Crystal & Space group & Case & Theory & Remark & Result & expt. \\
\hline
HfTi$_{2}$NbN$_{4}$ & Pmm2, #25 & at 3 GPa & DFT (PBE) & - & density of states within about 0.2 eV of the Fermi energy 0.397 states/eV per atom & - \\
RbMgCoF6 & Imma & - & PBE+U & - & V/N 15.3 Å^3/atom & - \\
MgGa5 & P-6m2 & - & DFT (PBEsol) & - & cell length a 3.076 Å; crystallographic density D$_{x}$ 5.661 g/cm3; average nearest-neighbor distance 2.818 Å & - \\
CsAg$_{3}$O$_{2}$ & P-3m1, #164 & - & DFT (PBE) & - & ΔE$_{f}$ -0.45 eV per atom & - \\
kagome LuMn$_{6}$Sn$_{6}$ & - & +2% biaxial strain in the (0001) plane & DFT (PBE) & - & net spin moment 0.99 μB/atom & - \\
Mn$_{4}$HgO$_{8}$ & C2/m, #12 & - & RPBE & - & maximum site-projected spin moment 2.719 Bohr magnetons & - \\
Ga$_{2}$Al$_{2}$B$_{3}$As$_{7}$ & I-4m2, #119 & - & DFT (PBEsol) & - & electron band mass 0.30 m_e & - \\
SrSc$_{2}$B$_{2}$O$_{7}$ & R32, #155 & - & r2SCAN+rVV10 & - & V/N 16.5 Å^3/atom & - \\
TaSi$_{4}$C$_{5}$ & P3m1, #156 & +0.75% biaxial strain in the (0001) plane & r2SCAN+rVV10 & - & computed band gap 0.00 eV & - \\
PdAgSn$_{8}$ & C222, #21 & - & DFT (PBEsol) & - & V/N 24.2 Å^3/atom & - \\
TiGaO$_{3}$ & R3c, #161 & - & SevenNet-l3i5 (machine-learned potential) & - & V/N 10.6 Å^3/atom & - \\
Pb$_{2}$ZnH$_{6}$ & I4/mmm, #139 & - & PET-MAD-S 1.6 (machine-learned potential) & - & ΔE$_{f}$ 0.37 eV per atom & - \\
anatase-type SnO2 & I41/amd & - & DFT (PBEsol) & without LO-TO splitting & highest Γ-point phonon frequency 724 cm⁻¹ & SnO2 (rutile, P42/mnm): highest zone-centre phonon 782 cm⁻¹ (single crystal, B2g, Raman active) \\
GaBP$_{2}$ & P-6m2, #187 & - & r2SCAN+rVV10 & - & V/N 20.5 Å^3/atom & - \\
FeTaO4 & C2/m & - & r2SCAN meta-GGA & - & V/N 12.8 Å^3/atom & - \\
Fe2AuGa & P4/mmm & - & DFT (PBEsol) & - & ΔE$_{f}$ 0.04 eV per atom & - \\
ordered Ge$_{0.125}$Si$_{0.875}$ & Cm, #8 & started as Cm & DFT-LDA & doubtful: it includes the strain energy of another functional's geometry & ΔE relative to P1 -0.13 meV/atom & - \\
Cs$_{4}$PbCl$_{6}$ & R-3c, #167 & -2.4% biaxial strain in the (11-20) plane, other dimensions held & DFT (PBE) & doubtful & directional harmonic mean hole mass ⟨1/m$_{h}$*⟩⁻¹ 4.693 m_e & - \\
AuScSTe & R3m, #160 & on the lattice of AuAlSTe & PBE+D3(BJ) & doubtful & density of states within about 0.2 eV of the Fermi energy 0.071 states/eV per atom & - \\
orthorhombic tridymite (silicon dioxide) & C222$_{1}$, #20 & - & DFT (PBEsol) & - & computed lowest direct band-gap energy E$_{dir}$ 5.598 eV & SiO2 (P42/mnm): optical gap 8.75 eV (single crystal, 290 K, optical absorption threshold) \\
zinc-blende boron phosphide & - & - & DFT (PBEsol) & - & computed band gap 1.12 eV & band gap 2.0 eV (zinc blende) \\
MnP-type palladium monosilicide & - & - & DFT (PBEsol) & - & crystallographic density D$_{x}$ 7.679 g/cm3; average nearest-neighbor distance 2.430 Å; cell length a 5.548 Å; lattice constant b 3.450 Å; c-axis length 6.077 Å; ⟨d$_{NN}$⟩ (Pd site, 6-fold coordination) 2.501 Å & density 7.693 g/cm³ (MnP type, X-ray density), a = 5.65, b = 3.4, c = 6.15 Å (powder, X-ray diffraction, on the paper's own axes) \\
Pt$_{3}$Fe & P4/mmm, #123 & - & PET-OMat-S (machine-learned potential) & - & V/N 14.9 Å^3/atom & Pt3Fe (Pm-3m): volume 14.42 Å³/atom (diffraction) \\
K$_{4}$SbTaO$_{6}$ & P3, #143 & -4.5% uniaxial strain along [0001] & SevenNet-l3i5+D3(BJ) (machine-learned potential) & - & V/N 16.4 Å^3/atom & - \\